Calculated properties

Task: estimate the HSE06 hybrid DFT result for orthorhombic InLuO3 in No. 73.
Answer: computed E_gap 3.6 eV

Q: What does r2SCAN meta-GGA give for a dilute B impurity in monoclinic V2Ti2C3 in No. 12?
A: The E_sol(B_C) is -0.30 eV, the E_sol(B_C) at the solubility limit is 1.29 eV and the ΔV per B-for-C substitution is 2.1 Å3.

Q: What does r2SCAN meta-GGA give for Y3Cu2Ga in P-3m1?
A: The E_surf for the lowest-energy termination of the most easily formed face is 1.14 J/m2 and the work function ϕ of the energetically favoured termination of the easiest-to-form crystal face is 3.47 eV.

Task: estimate the r2SCAN meta-GGA result for the (1 0 3) face of orthorhombic Er3Sb2Se in No. 71.
Answer: surface energy γ 0.6 J/m2

Q: What does r2SCAN+rVV10 give for orthorhombic ZnNa2S2 in No. 72?
A: The E_f is -1.2 eV/atom.

Task: estimate the r2SCAN meta-GGA result for trigonal Ta15Zn32SbO72 in No. 143.
Answer: density 7.70 g/cc, energy relative to the most stable decomposition products 32 meV/atom and cohesive energy of the solid 5.37 eV/atom

Q: What does r2SCAN meta-GGA give for orthorhombic YLaSe3 in No. 62?
A: The density is 5.81 g/cc, the energy relative to the most stable decomposition products is 10 meV/atom and the cohesive energy of the solid is 5.40 eV/atom.

Task: estimate the r2SCAN meta-GGA result for triclinic Y12Si5S28 in No. 1.
Answer: atomic volume 21 Å^3/atom

Task: estimate the r2SCAN+rVV10, with faces that a learned potential relaxed and DFT didn't result for orthorhombic SnZrTe4 in No. 36.
Answer: 5 nm particle formation energy from slabs optimized with a machine learning potential rather than DFT -0.541 eV/atom

Task: estimate the r2SCAN meta-GGA result for monoclinic Cu3KSb2 in No. 12.
Answer: bulk modulus 36 GPa

Task: estimate the r2SCAN+U result for Cu16Cd7ZnO32 in I-4.
Answer: atomic volume 11 Å^3/atom

Q: What does the study of adsorption in HSE06+D4 (starting from r2SCAN's structures) give for the (1 1 0) face of beta-Y2Si2O7 in No. 12?
A: The HSE06-D4 adsorption energy of OH is 1.72 eV.

Task: estimate the r2SCAN meta-GGA result for LaPdSi3 in I4mm.
Answer: E_f -0.7 eV/atom

Task: estimate the r2SCAN meta-GGA result for Mg3HgO4 in Pm-3m.
Answer: E_f -2.1 eV/atom

Q: What does r2SCAN+rVV10 give for chalcopyrite InLiSe2 in No. 122?
A: The atomic volume is 26 Å^3/atom.

Q: What does r2SCAN meta-GGA give for a neutral Ga vacancy in α-Ga2O3 (Ga-rich conditions)?
A: The defect formation enthalpy ΔHf is 9.7 eV.

Q: What does r2SCAN meta-GGA give for tetragonal Ba6Rb2Sb5HO in No. 140?
A: The density is 4.82 g/cc, the energy relative to the most stable decomposition products is 14 meV/atom and the cohesive energy of the solid is 3.40 eV/atom.

Task: estimate the HSE06 hybrid DFT result for orthorhombic NaSbO2 in No. 61.
Answer: computed E_gap 4.4 eV

Task: estimate the r2SCAN, against HSE06's band edges result for a Fe substitutional on In in zincblende InP in No. 216.
Answer: acceptor CTL w.r.t. VBM 0.94 eV and deepest defect level measured from the nearest band edge 0.41 eV

Task: estimate the r2SCAN meta-GGA result for hexagonal Mo3KTe3 in No. 176.
Answer: atomic volume 27 Å^3/atom

Q: What does r2SCAN+rVV10 give for tetragonal ordered In0.5Al0.5Se in No. 140?
A: The bulk modulus is 38 GPa.

Q: What does r2SCAN meta-GGA give for monoclinic WCu8Ag4P3S16 in No. 8?
A: The computed E_gap is 0.1 eV.

Q: What does r2SCAN+rVV10 give for orthorhombic AgAsF7 in No. 62?
A: The atomic volume is 14 Å^3/atom.
As measured, it has a volume of 14.36 Å³/atom (diffraction).

Task: estimate the r2SCAN meta-GGA result for rhombohedral Al4Co5Fe in No. 166.
Answer: atomic volume 11 Å^3/atom